Simulation summary

## CaGe₂Ir₂ (I4/mmm, no. 139)
r2SCAN+rVV10, from the optical spectrum results
plasma energy of the free electrons: 4.38 eV

## CuSH (P-3m1)
HSE06+D3 results
computed least direct gap: 1.77 eV
density: 3.83 g/cm³
energy above competing phases: 80 meV/atom

## MgAg7 (P4/mmm)
r²SCAN results
computed band gap: 0.00 eV

## B₂SiTaW₄ (I4/mcm, no. 140)
r2SCAN, from the optical spectrum results
plasma energy of the free electrons: 5.14 eV

## Cu₆Sb (P4/mmm, no. 123)
PBEsol results
net moment: 0.00 μB per atom

## AgCa₃O₆Sb (R-3c, no. 167), element: Sb
a learned potential, harmonic, on a structure that the potential relaxed and DFT didn't results
lowest optical phonon at Γ (negative if imaginary) by a learned potential: 50 cm⁻¹
highest phonon at Γ without the LO shift by a learned potential: 672 cm⁻¹
lowest phonon among the waves that double the cell (negative if imaginary) by a learned potential: 48 cm⁻¹
most imaginary phonon (negative, or 0 if there is none) by a learned potential: 0 cm⁻¹
top of the phonon spectrum by a learned potential: 689 cm⁻¹
mean phonon frequency by a learned potential: 309 cm⁻¹

## BLiMgN₂ (I-4m2, no. 119)
at 0 K, r2SCAN results
largest clamped Pockels coefficient r: 0.35 pm/V
largest clamped n³r: 1.6 pm/V
clamped n³r over the permittivity along the field in the best direction: 0.27 pm/V

## Lu5Zn2N5 (I4/mmm)
r2SCAN+rVV10 results
width of the hyperbolic range of photon energy: 0.00 eV
chroma C*: 5
lightness L*: 58
redness a*: 0.00
yellowness b*: -5
least plasma energy over polarisations: 1.54 eV

## CdCl₂F₂K₂ (I4/mmm, no. 139)
r²SCAN results
volume: 22.1 Å³ per atom

## RbCd(CO3)F (P-6m2)
HSE06 results
computed band gap: 3.59 eV
experiment: optical gap = 5.05 eV (powder, diffuse reflectance)

## NaPS₂ (C2/c, no. 15)
r²SCAN results
energy of formation: -0.78 eV per atom

## AsITe (Pmn2₁, no. 31)
r2SCAN+rVV10 results
volume: 32.4 Å³ per atom

## AlNi₂Si₃ (Pn-3m, no. 224)
r2SCAN, from the optical spectrum results
plasma energy of the free electrons: 6.15 eV

## MgO₂Zn (Pna2₁, no. 33)
r²SCAN results
largest coupling of a longitudinal thickness vibration: 14.4 %
largest longitudinal piezoelectric strain coefficient: 15.8 pC/N
largest longitudinal piezoelectric stress coefficient: 1.45 C/m²
largest transverse coefficient e31,f of a clamped film: 1.45 C/m²
largest longitudinal piezoelectric voltage coefficient: 158.0 mV m/N
largest harvesting figure e31,f²/ε: 26.5 GPa

## BaHLiS (P4/nmm, no. 129)
r²SCAN results
volume: 19.8 Å³ per atom

## AsLiSr (P-6m2, no. 187), temperature: 300, grain: 50
Boltzmann equation in PET-MAD, on a structure that the potential relaxed and DFT didn't results
mean lattice thermal conductivity at 300 K by the Boltzmann equation in a learned potential: 3.95 W/(m K)
lattice thermal conductivity in its best direction at 300 K by the Boltzmann equation in a learned potential: 4.39 W/(m K)
lattice thermal conductivity in its worst direction at 300 K by the Boltzmann equation in a learned potential: 3.73 W/(m K)
ratio of the best direction's lattice thermal conductivity to the worst's at 300 K by the Boltzmann equation in a learned potential: 1.18
mean lattice thermal conductivity with one isotope of each element at 300 K by the Boltzmann equation in a learned potential: 3.98 W/(m K)
mean width of the phonons, as a share of their frequency, at 300 K by the Boltzmann equation in a learned potential: 1.4 %

## CaAl2Se4 (Cccm)
DD-r2SCANH with spin-orbit coupling results
excess of the least direct gap over the band gap by DD-r2SCANH: 0.08 eV

## Na5Sr4Nb7O24 (R3)
G0W0@r2SCAN results
computed excess of the least direct gap over the band gap by G0W0, before the exciton: 0.03 eV

## F₈Li₂MgZr (I-4, no. 82), wavelength: 532
at 532 nm, LDA carried to HSE06's gap by Miller's rule results
largest phase-matched effective d at 532 nm: 0.00 pm/V
phase-matched d²/n³ at 532 nm: 0.00 pm²/V²
powder's d at 532 nm: 0.15 pm/V
largest d for like polarisations at 532 nm: 0.21 pm/V

## KP₂PdRb (Cmcm, no. 63), element: Rb
r2SCAN, harmonic results
lowest optical phonon at Γ (negative if imaginary) by r2SCAN: 55 cm⁻¹
highest phonon at Γ without the LO shift by r2SCAN: 505 cm⁻¹
lowest phonon among the waves that double the cell (negative if imaginary) by r2SCAN: 39 cm⁻¹
most imaginary phonon (negative, or 0 if there is none) by r2SCAN: 0 cm⁻¹
top of the phonon spectrum by r2SCAN: 506 cm⁻¹
mean phonon frequency by r2SCAN: 156 cm⁻¹

## YCo3Ge2 (P6/mmm)
r²SCAN results
root-mean-square Fermi velocity: 5.15 10⁵ m/s
ratio of the highest to the lowest plasma frequency: 2.61

## YMgHg2 (Fm-3m)
phonons alone in PBEsol, at 300 K, with spin-orbit coupling results
phonon-limited resistivity at 300 K, with spin-orbit coupling: 12.63 μΩ cm
mean free path of electrons at 300 K, with spin-orbit coupling: 11.5 nm

## LaTh₂ (I4/mmm, no. 139)
PBEsol results
logarithmic mean energy of the phonons that couple: 8.1 meV
London penetration depth without defects: 46 nm
coherence length without defects: 43 nm
spread of the superconducting gap over the Fermi surface: 27 %
product of λ and the phonons' mean square energy: 88 meV²

## AlNbO₃ (P-6m2, no. 187)
r²SCAN results
highest zone-centre line's slope with pressure: 5.07 cm⁻¹ per GPa
highest zone-centre line's Grüneisen parameter: 1.51
highest Raman-active line's slope with pressure: 5.07 cm⁻¹ per GPa
least Grüneisen parameter of a zone-centre line above 50 cm⁻¹: 0.67
bulk modulus under hydrostatic pressure: 248 GPa
highest vibration at Γ, without the longitudinal shift: 829 cm⁻¹